Simulation summary

InGaS2Te (space group Imm2), (010) surface, 11.2 Å film | HSE (remark: doubtful: the cell's symmetry or starting geometry may have kept it from a lower structure) | work function: 5.61 eV
δ′-Ti2N, (001) face, 6.7 Å slab | GGA-PBE | work function: 3.53 eV
VCoSi (space group F-43m), (110) face, 11.5 Å slab | DFT-LDA | work function: 4.71 eV
Ni3Sn4 (space group C2/m), (001) face, 15.3 Å slab | GGA-PBE | work function: 4.29 eV
TiCu (space group P-6m2), (11-20) surface, 4.1 Å film | BLYP | work function: 2.95 eV
TiTaSi4 (space group Amm2), (010) face, 7.1 Å slab | DFT-LDA | work function: 4.68 eV
Ta2PdS6 (space group C2/m), 2D sheet, 2-layer stack | rev-vdW-DF2 | work function: 5.68 eV
PtCuAl4 (space group R-3m), (11-20) surface, 8.2 Å film | GGA-PBEsol | work function: 4.52 eV
ZrTiSnSe6, Va(Se) (q = 0) (next to 2 Sn and 1 Ti) in a sheet, calculated in a cell of 27 atoms | DFT-LDA | work function: 5.51 eV
SrSnP, (100) film, about 9 Å thick (on the ordered crystal's own axes) | PBE+D3(BJ) | work function: 3.37 eV
MnNiAl2 (space group P4/mmm), (110) face, 9.9 Å slab | GGA-PBE | work function: 4.65 eV
FeNiTe2 (space group P-3m1), (11-20) face, 7.8 Å slab | GGA-PBEsol (remark: doubtful) | work function: 4.34 eV
NiAl (space group P213), (001) face, 11.6 Å slab | GGA-PBE | work function: 4.33 eV [experiment: NiAl (CsCl structure (B2), Pm-3m): work function = 4.81 eV ((110) face, photoemission low-energy cutoff)]
Fe2Ni3 (space group C2/m), (100) face, 10.7 Å slab | GGA-PBEsol | work function: 4.42 eV
SnCuO2 (space group P4mm), 2D sheet, layer number N = 1 | vdW-DF-cx (remark: doubtful) | work function: 5.17 eV
FeGa3 (space group P42/mnm), (100) face, 15.4 Å slab | GGA-PBEsol (remark: doubtful) | work function: 4.26 eV
TaMoS4, neutral Ta vacancy in a sheet, 36-atom cell | r²SCAN | work function: 6.12 eV
CrB-type NiB, (001) face, 10.4 Å slab | GGA-PBE | work function: 5.18 eV
Pd2InAs (space group Pmn21), (100) surface, 7.1 Å film | GGA-PBEsol | work function: 4.65 eV
HfNi, (001) film, about 10 Å thick, with Ti for the outermost Hf | GGA-PBE | work function: 4.05 eV
NiAs2, (111) film, about 10 Å thick, with Sb for the outermost As | GGA-PBE | work function: 4.43 eV
W2Mo (space group I4/mmm), (001) face, 18.9 Å slab | DFT-LDA | work function: 4.40 eV
TaNbTe8 (space group P422), (100) face, 6.6 Å slab | RPBE | work function: 4.47 eV
IrPdGe2 (space group Pmc21), (010) face, 6.2 Å slab | GGA-PBEsol | work function: 4.46 eV
CoPtSi2 (space group P21), (001) face, 14.4 Å slab | GGA-PBE | work function: 4.98 eV
Sc2VN3 (space group P-3m1), (10-10) face, 10.5 Å slab | DFT-LDA | work function: 3.16 eV
IrTe2 (space group Pa-3), (001) surface, 9.8 Å film | GGA-PBE | work function: 4.50 eV [experiment: IrTe2 (P-3m1): work function = 5.3 eV (single crystal, (001) face, 298 K, photoemission secondary-electron edge)]
FeMoSi2, film with its surfaces parallel to the (001) planes, with a thickness of about 9 Å, orientation given in the ordered crystal's own axes | GGA-PBEsol | work function: 3.92 eV
Hf3ZrTi2N6 (space group C2/m), (100) face, 9.4 Å slab | GGA-PBEsol | work function: 3.08 eV
HfC, (001) film, about 12 Å thick, with Nb for the outermost Hf | GGA-PBEsol | work function: 3.82 eV
CoAuCuIn (space group F-43m), (110) face, 4.3 Å slab | DFT-LDA | work function: 4.78 eV
Nb2AsP (space group Imm2), (010) surface, 6.8 Å film | optB88-vdW | work function: 4.86 eV